| Crystal | Symmetry | Case | experiment | Functional | Cell volume per atom [A^3/atom] |
|---|---|---|---|---|---|
| InSb3STe5 | Cm | - | - | PET-OMAD-S+D3(BJ) (machine-learned potential) | 28.0 |
| yttrium lutetium oxide (YLuO3) | Pnma | - | - | GGA-PBEsol | 13.3 |
| Fr2CsRbPt2H4 | Amm2 | - | - | HSE06 hybrid DFT | 27.1 |
| Ca3N2 | P-3m1 | -2.4% biaxial strain in the (10-10) plane | - | SOGGA | 16.6 |
| strontium titanium zirconium oxide (Sr3Ti2ZrO9) | P-3m1 | +1.2% biaxial strain in the (0001) plane | - | rigid-ion Morse (force field) | 13.0 |
| PS | C2/c | at 2 GPa | PS (C2/c) at ambient pressure: volume 23.57 Å³/atom (diffraction) | HSE06+D3 | 21.1 |
| Ga2AlN2Sb | Cm | - | - | r2SCAN meta-GGA | 15.4 |
| Si3Ge7 | R3m | -1% biaxial strain in the (0001) plane | - | AM05 | 21.8 |